Calculated properties

SrNiH3 [No. 194] was studied in DFT (r2SCAN), where its shear modulus equals 39 GPa and its Young's modulus equals 96 GPa. Sc5O4N [No. 166] was studied in DFT (r2SCAN), where its shear modulus equals 126 GPa and its Young's modulus equals 310 GPa. Within DFT (r2SCAN), BeSiS3 [Pmna] is found to have a shear modulus of 20 GPa and a Young's modulus of 53 GPa. TiWN2 [P4/mmm] was studied in DFT (r2SCAN), where its shear modulus equals 129 GPa and its Young's modulus equals 343 GPa. Within DFT (r2SCAN), NaBaBr3 [Cmcm] is found to have a shear modulus of 11 GPa and a Young's modulus of 28 GPa. Within DFT (r2SCAN), AgPd2Al5O10H2 [No. 166] is found to have a shear modulus of 82 GPa and a Young's modulus of 216 GPa. Within DFT (r2SCAN), Co3P [Cmcm] is found to have a shear modulus of 107 GPa and a Young's modulus of 274 GPa. Sr2Pb [Pnma] was studied in DFT (r2SCAN), where its shear modulus equals 15 GPa and its Young's modulus equals 38 GPa. TlPbF3 [Pm-3m] was studied in r2SCAN+rVV10, where its shear modulus equals 14 GPa and its Young's modulus equals 38 GPa. Pd4Cu5 [I4/mmm] was studied in DFT (r2SCAN), where its shear modulus equals 48 GPa and its Young's modulus equals 130 GPa. Hf3CoIr2Bi3 [No. 44] was studied in DFT (r2SCAN), where its shear modulus equals 64 GPa and its Young's modulus equals 168 GPa. Tb3HfS6 [No. 11] was studied in r2SCAN+rVV10, where its shear modulus equals 46 GPa and its Young's modulus equals 120 GPa. Within DFT (PBEsol), Au2Si [No. 225] is found to have a shear modulus of 31 GPa and a Young's modulus of 87 GPa. Li4Ge9O20 [No. 88] was studied in r2SCAN+U, where its shear modulus equals 44.3 GPa and its Young's modulus equals 107 GPa. Li2CuO3 [No. 12] was studied in DFT (r2SCAN), where its shear modulus equals 70 GPa and its Young's modulus equals 175 GPa. La2AuSi3 [No. 187] was studied in DFT (r2SCAN), where its shear modulus equals 38 GPa and its Young's modulus equals 101 GPa. MnV5Cl12 [No. 164] was studied in r2SCAN+U+rVV10, where its shear modulus equals 16 GPa and its Young's modulus equals 40 GPa. Within DFT (r2SCAN), Y2NbN3 [P63/mmc] is found to have a shear modulus of 148 GPa and a Young's modulus of 362 GPa. Within DFT (r2SCAN), Ga2GeTe [No. 122] is found to have a shear modulus of 33 GPa and a Young's modulus of 83 GPa. Within r2SCAN+U, VOF [No. 87] is found to have a shear modulus of 31 GPa and a Young's modulus of 85 GPa. Y4RuGe8 [No. 2] was studied in DFT (r2SCAN), where its shear modulus equals 58 GPa and its Young's modulus equals 142 GPa. Mg4Sn3GeN8 [Pm] was studied in r2SCAN+rVV10, where its shear modulus equals 71 GPa and its Young's modulus equals 183 GPa. Within DFT (r2SCAN), NbO-type MoN is found to have a shear modulus of 207 GPa and a Young's modulus of 515 GPa. In experiments on MoN (P63mc), the shear modulus is 190 GPa (ultrasonic sound velocities). Within DFT (r2SCAN), Ba3Pd2S [No. 65] is found to have a shear modulus of 17 GPa and a Young's modulus of 45 GPa.